ordered Cd0.5Hg0.5Te (space group Pmc21), under uniaxial strain of +2.4% in the [100] direction; r²SCAN; volume: 35.7 Å³/atom
C4Mo3Si2Ti3 (space group P3m1); PW91; density of states within about 0.4 eV of the Fermi level: 0.495 states/eV per atom
LaLuO3 (space group P3m1), +2% uniaxial strain along [0001]; GGA-PBEsol; energy relative to the unstrained cell: 1.793 meV/atom; uniaxial stress, positive in tension: 2.222 GPa
AgBi2Mg4Sb3 (space group Pm); GGA-PBE; mean distance from the Ag site to its 4 nearest neighbours: 3.015 Å
cadmium metastannate (CdSnO3) (space group C2/m); GGA-PBE; computed smallest direct gap: 0.599 eV [expt.: CdSnO3 (Pnma): band gap 3.0 eV (powder)]
bismuth antimonide (BiSb) (space group R3m); r²SCAN; volume: 34.2 Å³/atom
cadmium chloride (CdCl2) (space group R-3m), under uniaxial strain of +1% in the [11-20] direction; HSE06@PBE; computed smallest direct gap: 4.873 eV [expt.: unstrained CdCl2 (R-3m): band gap 6.4 eV (single crystal, near-normal-incidence reflectance)]
Pb2SSe, sheet; vdW-DF-cx (remark: doubtful); ionization potential: 4.36 eV
cubic perovskite silver tantalate, -1% (001) biaxial strain; CHGNet 0.3.0 (machine-learned potential) (remark: without LO-TO splitting); highest zone-center phonon: 532 cm-1
AuBSe2 (space group P3m1); GGA-PBEsol (remark: doubtful); mean Fermi velocity: 8.694 10⁵ m/s
B2 rubidium chloride, +3% (111) biaxial strain; GGA-PBE; energy relative to the unstrained cell: 3.426 meV/atom; mean in-plane stress, positive in tension: 0.622 GPa
BaSrZr2O6 (space group P4/mmm); DFT-LDA (remark: doubtful); hole mass (harmonic mean over directions): 1.213 m_e
spinel tin nitride; r²SCAN; density: 7.397 g/cm³; mean distance to the nearest neighbour: 2.123 Å; lattice constant a: 9.046 Å; shortest distance from Sn to another atom: 2.099 Å [expt.: density 7.42 g/cm³ (γ, spinel), a = 9.037 Å (γ, spinel)]
ordered Mg0.5Zn0.5Se (space group P3m1), under uniaxial strain of -0.5% in the [1-100] direction; GGA-PBE; mean transverse strain: 0.157 %
As2LaRh2 (space group P4/nmm), -0.75% (001) biaxial strain; PET-OMAD-S (machine-learned potential); volume: 18.1 Å³/atom
CdMg2O6Zn3 (space group Cm); rSCAN (remark: doubtful: it includes the strain energy of another functional's geometry); formation energy: -2.00 eV/atom